* AlNi₆Ti (P4/mmm): DFT-PBE cell volume per atom 11.5 Å^3/atom
* wurtzite aluminum antimonide (P6₃mc), under uniaxial strain of -2.25% in the [0001] direction: DFT-r2SCAN cell volume per atom 29.1 Å^3/atom; vs experimental value: unstrained AlSb (F-43m): volume 28.86 Å³/atom (diffraction)
* Si₃Ge₂Sn (Imm2), (001)-plane biaxial strain: +0.5%: DFT-PBE cell volume per atom 24.0 Å^3/atom
* GaAl₇N₄P₄ (Pm): PET-OMat-S+D3(BJ) (machine-learned potential) cell volume per atom 14.8 Å^3/atom
* FeZnTe2 (P-4m2): MACE-MPA-0 (machine-learned potential) cell volume per atom 28.9 Å^3/atom
* Cu₂SrO₂ (I4₁/amd), (110)-plane biaxial strain: +2%: PBE+D4 cell volume per atom 15.1 Å^3/atom
* BST50 (BaSrTi₂O₆) (P4/mmm): optB88-vdW (remark: doubtful: the cells may differ in a second way, such as a distortion that only some of them made, so their differences needn't come from the stated change) cell volume per atom 12.6 Å^3/atom
* L10 NiFe (P4/mmm): revPBE cell volume per atom 11.6 Å^3/atom; vs experimental value: volume 11.49 Å³/atom (diffraction)
* ordered W₀.₇₅Mo₀.₂₅O₃ (P4mm), (001)-plane biaxial strain: -1.5%: PET-MAD-S 1.6 (machine-learned potential) cell volume per atom 13.8 Å^3/atom
* Al₂In₄P₃Sb₃ (Cm): DFT-PBE cell volume per atom 28.9 Å^3/atom
* TaNaS₃ (R3c): DFT-PBE cell volume per atom 21.7 Å^3/atom
* Ni3Au3Sn2 (Pm), -0.5% biaxial strain in the (001) plane: DFT-PBE cell volume per atom 16.4 Å^3/atom
* rubidium aluminate (RbAlO₂) (Fd3̄m), (001)-plane biaxial strain: +1.6%: PET-OMAD-S (machine-learned potential) cell volume per atom 16.4 Å^3/atom; vs experimental value: unstrained RbAlO2 (Fd-3m): volume 15.47 Å³/atom (diffraction)
* tin (Sn) (I4/mmm): GFN1-xTB (tight binding) cell volume per atom 36.2 Å^3/atom; vs experimental value: Sn (I41/amd): volume 27.06 Å³/atom (298 K, diffraction)
* ordered SnS₁.₂₅Se₀.₇₅ (P3m1), (0001)-plane biaxial strain: +2.4%: PBE+D3(BJ) cell volume per atom 24.3 Å^3/atom
* lanthanum manganite (LaMnO₃) (Pnma), (001)-plane biaxial strain: +1.6%: SevenNet-l3i5 (machine-learned potential) cell volume per atom 13.0 Å^3/atom; vs experimental value: unstrained LaMnO3 (Pnma): volume 12.12 Å³/atom (diffraction)
* Mo₃W₂Nb (Cmm2), (010)-plane biaxial strain: -3%: DFT-PBE cell volume per atom 15.7 Å^3/atom
* ordered WSe₀.₅Te₁.₅ (P3̄m1): PBE+D3(BJ) cell volume per atom 23.0 Å^3/atom
* PbAl₂CaO₆ (P4/mmm), at 1.5 GPa: DFT-PBEsol cell volume per atom 10.4 Å^3/atom
* HfCaRb₂Se₄ (C2/m), under uniaxial strain of +2.4% in the [100] direction: DFT-PBEsol cell volume per atom 28.7 Å^3/atom
* AuCuSn2 (P-3m1), -3% uniaxial strain along [1-100]: DFT-PBE cell volume per atom 21.3 Å^3/atom
* Al₃Cu₃Pt₂ (P6̄m2): MACE-MPA-0 (machine-learned potential) cell volume per atom 15.0 Å^3/atom
* ZnCoO₂ (Cm), (001)-plane biaxial strain: -3%: DFT-PBEsol cell volume per atom 11.3 Å^3/atom
* ZrGeO4 (Cmmm): DFT-PBEsol cell volume per atom 11.1 Å^3/atom; vs experimental value: ZrGeO4 (I41/a): volume 10.41 Å³/atom (diffraction)